Compound	Symmetry	System	Method	Remark	Result	experiment
gallium phosphide	-	Na substituting for Ga, 6.25% Na substitution	DFT-r2SCAN	-	lattice parameter a 5.489 Å; average distance from the dopant site to its 4 nearest neighbors 2.621 Å; ΔV/V (per-atom volumes) 2.075 %	-
ilmenite-type nickel titanate	-	Mo substituting for Ni, 1 of 8 replaced	DFT-r2SCAN	not the ground state	lattice parameter a 5.042 Å; length of lattice vector c 13.84 Å; average distance from the dopant site to its 6 nearest neighbors 2.090 Å; ΔV/V (per-atom volumes) 1.545 %	-
Y2HfPt3Si4	No. 115	Au substituting for Pt (8-fold site), 1 of 9 replaced	DFT-r2SCAN	-	lattice parameter a 4.158 Å; length of lattice vector c 10.51 Å; average distance from the dopant site to its 8 nearest neighbors 2.816 Å; ΔV/V (per-atom volumes) 0.657 %	-
stannite copper cadmium germanium selenide	No. 121	Bi substituting for Se, 1 of 16 replaced	DFT-r2SCAN	-	lattice parameter a 5.787 Å; length of lattice vector c 11.23 Å; average distance from the dopant site to its 4 nearest neighbors 2.688 Å; ΔV/V (per-atom volumes) 1.830 %	-
BaRh3Ge2	No. 74	As substituting for Ge, 1 of 12 replaced	DFT-r2SCAN	-	lattice parameter a 7.298 Å; lattice parameter b 10.19 Å; length of lattice vector c 5.873 Å; average distance from the dopant site to its 6 nearest neighbors 2.485 Å; ΔV/V (per-atom volumes) 0.117 %	-
In2Al5As5Sb2	No. 8	Pb substituting for In (site 2 of 2), 1 of 6 replaced	DFT-r2SCAN	-	lattice parameter a 7.293 Å; lattice parameter b 4.211 Å; length of lattice vector c 24.29 Å; average distance from the dopant site to its 4 nearest neighbors 2.809 Å; ΔV/V (per-atom volumes) 1.127 %	-
Co3Ni	No. 187	Fe substituting for Co (next to 9 Co and 3 Ni), 16.7% Fe substitution	DFT-PBEsol	-	lattice parameter a 2.455 Å; length of lattice vector c 7.998 Å; average distance from the dopant site to its 12 nearest neighbors 2.473 Å; ΔV/V (per-atom volumes) 0.824 %	-
Ba2YS3	No. 164	-	DFT-r2SCAN	-	lattice parameter a 4.232 Å; length of lattice vector c 10.86 Å; density 4.532 g/cc; average nearest-neighbour interatomic distance 2.977 Å; minimum interatomic distance 2.844 Å	-
Hf3Zr3RhSb2	No. 157	-	DFT-r2SCAN	-	lattice parameter a 7.816 Å; length of lattice vector c 3.634 Å	-
Ba5B4O10F2	No. 15	-	DFT-HSE06	-	lattice parameter a 20.81 Å; lattice parameter b 7.109 Å; length of lattice vector c 8.636 Å; interaxial angle β in the conventional cell 95.30 °	a = 20.726, b = 7.115, c = 8.589 Å (on the paper's own axes)
Fe3Pt5	No. 10	Ir substituting for Pt (site 4 of 4), 1 of 20 replaced	DFT-PBEsol	-	lattice parameter a 5.376 Å; lattice parameter b 3.818 Å; length of lattice vector c 5.390 Å; average distance from the dopant site to its 12 nearest neighbors 2.678 Å; ΔV/V (per-atom volumes) -0.346 %	-
Hf2Se3Te	No. 10	-	r2SCAN+D3(BJ)	-	lattice parameter a 6.579 Å; lattice parameter b 3.796 Å; length of lattice vector c 12.88 Å	-
aluminum arsenide	-	Re substituting for Al, 1 of 27 replaced	DFT-r2SCAN	-	lattice parameter a 5.679 Å; average distance from the dopant site to its 4 nearest neighbors 2.417 Å; ΔV/V (per-atom volumes) 0.034 %	-
Mo3Co3Al2	No. 155	Zn substituting for Al, 1 of 8 replaced	DFT-r2SCAN	-	lattice parameter a 6.950 Å; length of lattice vector c 7.576 Å; average distance from the dopant site to its 13 nearest neighbors 2.721 Å; ΔV/V (per-atom volumes) -0.203 %	-
CmCl3	No. 176	-	DFT-PBEsol	-	lattice parameter a 7.339 Å; length of lattice vector c 4.121 Å; density 6.106 g/cc; average nearest-neighbour interatomic distance 2.826 Å; minimum interatomic distance 2.826 Å	-
anorpiment (arsenic trisulfide)	No. 2	Pb substituting for As (site 1 of 4), 1 of 16 replaced	rVV10	-	lattice parameter a 5.924 Å; lattice parameter b 8.787 Å; length of lattice vector c 10.27 Å; average distance from the dopant site to its 3 nearest neighbors 2.746 Å; ΔV/V (per-atom volumes) 0.679 %	-
aluminum niobate	No. 15	-	DFT-r2SCAN	-	lattice parameter a 6.283 Å; lattice parameter b 10.16 Å; length of lattice vector c 4.695 Å	-
SnW2MoS8	No. 25	Sb substituting for W (site 1 of 2), 1 of 4 replaced	r2SCAN+D3(BJ)	-	lattice parameter a 3.338 Å; lattice parameter b 12.05 Å; length of lattice vector c 5.995 Å; average distance from the dopant site to its 6 nearest neighbors 2.594 Å; ΔV/V (per-atom volumes) 4.367 %	-
Sr2InSn	No. 11	Ca substituting for Sr (next to 4 In and 3 Sn), 1 of 16 replaced	DFT-r2SCAN	-	lattice parameter a 6.619 Å; lattice parameter b 4.666 Å; length of lattice vector c 9.607 Å; average distance from the dopant site to its 7 nearest neighbors 3.471 Å; ΔV/V (per-atom volumes) -0.829 %	-
SrCuAs	No. 194	Pd substituting for Cu, 1 of 8 replaced	DFT-r2SCAN	-	lattice parameter a 4.247 Å; length of lattice vector c 8.639 Å; average distance from the dopant site to its 3 nearest neighbors 2.520 Å; ΔV/V (per-atom volumes) 0.849 %	-
zinc diphosphide	No. 33	-	DFT-r2SCAN	-	lattice parameter a 9.226 Å; lattice parameter b 5.110 Å; length of lattice vector c 5.006 Å	-
CsRbLi2Se2	No. 99	-	DFT-r2SCAN	-	lattice parameter a 4.643 Å; length of lattice vector c 7.808 Å	-
Ti4WCo3	No. 123	-	DFT-r2SCAN	-	lattice parameter a 3.034 Å; length of lattice vector c 11.88 Å	-
Ta2PdSe6	No. 12	Hf substituting for Ta, 1 of 6 replaced	r2SCAN+D3(BJ)	-	lattice parameter a 12.55 Å; lattice parameter b 3.402 Å; length of lattice vector c 10.52 Å; average distance from the dopant site to its 7 nearest neighbors 2.695 Å; ΔV/V (per-atom volumes) 0.943 %	-
lithium oxide	No. 225	-	DFT-PBEsol	-	lattice parameter a 4.586 Å	a = 4.63 Å (cF12)
Mn3Pt12Ga	P4/mmm	Ir substituting for Pt (site 3 of 5), 8.33% Ir	DFT-PBEsol	-	lattice parameter a 3.859 Å; length of lattice vector c 15.55 Å; average distance from the dopant site to its 12 nearest neighbors 2.715 Å; ΔV/V (per-atom volumes) -0.575 %	-
Re2S3Te	No. 2	I substituting for S (site 2 of 3), 1 of 18 replaced	r2SCAN+D3(BJ)	-	lattice parameter a 6.507 Å; lattice parameter b 6.642 Å; length of lattice vector c 6.880 Å; average distance from the dopant site to its 3 nearest neighbors 2.763 Å; ΔV/V (per-atom volumes) 2.204 %	-
Y5Au2Sb	I4/mcm	Li substituting for Au, 1 in 8	DFT-r2SCAN	-	lattice parameter a 8.085 Å; length of lattice vector c 13.05 Å; average distance from the dopant site to its 9 nearest neighbors 3.107 Å; ΔV/V (per-atom volumes) 0.251 %	-
LaYGa2Al2	No. 164	-	DFT-r2SCAN	-	lattice parameter a 4.295 Å; length of lattice vector c 8.660 Å; density 5.056 g/cc; average nearest-neighbour interatomic distance 2.747 Å; minimum interatomic distance 2.480 Å	-
Ta3Mo5	No. 123	W substituting for Mo (next to 2 Mo and 6 Ta), 1 of 20 replaced	DFT-r2SCAN	-	lattice parameter a 6.403 Å; length of lattice vector c 3.202 Å; average distance from the dopant site to its 8 nearest neighbors 2.777 Å; ΔV/V (per-atom volumes) 0.051 %	-
zinc aluminate spinel	No. 227	Se substituting for Zn, 25% Se substitution	DFT-HSE06	-	lattice parameter a 8.180 Å; average distance from the dopant site to its 4 nearest neighbors 2.144 Å; ΔV/V (per-atom volumes) 3.737 %	-
Cu2Al3	No. 164	Hg substituting for Al (11-fold site), 1 of 18 replaced	DFT-r2SCAN	-	lattice parameter a 4.123 Å; length of lattice vector c 5.001 Å; average distance from the dopant site to its 11 nearest neighbors 2.789 Å; ΔV/V (per-atom volumes) 1.364 %	-